MACE-MPA-0 (machine-learned potential) predicts that Co4Fe5Ni in P4/mmm has an average volume per atom of 11.7 Å^3/atom. PBE+U predicts that Li3Ni3O8Te in R-3m has an average volume per atom of 10.2 Å^3/atom. PET-OMat-S (machine-learned potential) predicts that GeNiPtSi in Pm (+2% biaxial strain parallel to (100)) has an average volume per atom of 14.8 Å^3/atom. PET-OMat-S (machine-learned potential) predicts that Mn3Ru3Ge2 in Amm2 has an average volume per atom of 13.6 Å^3/atom. Experimentally, MnPt3 (Pm-3m) has a volume of 14.83 Å³/atom (diffraction). PBEsol predicts that Cu3Au-type MnPt3 (alternating spin-up and spin-down (001) planes) has an average volume per atom of 14.5 Å^3/atom. PET-MAD-S 1.6 (machine-learned potential) gives SrCa3Hg2Sn2 in P-4m2 an average volume per atom of 29.0 Å^3/atom. PBEsol gives O4PtRu in Cmmm an average volume per atom of 10.6 Å^3/atom. As measured, NaI (Fm-3m) has a volume of 33.90 Å³/atom (diffraction). PBE gives B1 sodium iodide an average volume per atom of 34.9 Å^3/atom. rev-vdW-DF2 predicts that Hf3S8Sn in P-4m2 has an average volume per atom of 21.1 Å^3/atom. PBE gives O4VW in Cmmm (alternating spin-up and spin-down (010) planes) an average volume per atom of 10.8 Å^3/atom. GFN1-xTB (tight binding) predicts that ordered Ge0.5Si2Sn0.5C2 in P3m1 (-0.75% biaxial strain parallel to (0001)) has an average volume per atom of 13.4 Å^3/atom. PBE predicts that LuY in R-3m has an average volume per atom of 30.7 Å^3/atom. PBEsol predicts that AgAuTa6 in Pm-3 has an average volume per atom of 17.4 Å^3/atom. PET-OMat-S (machine-learned potential) gives NiCo2Si3 in P4/mmm an average volume per atom of 10.9 Å^3/atom. PBE predicts that ordered Ga1.5Al0.5O3 in R3 has an average volume per atom of 9.7 Å^3/atom. PET-OMAD-S (machine-learned potential) predicts that Mg2Zn in I4/mmm has an average volume per atom of 19.0 Å^3/atom.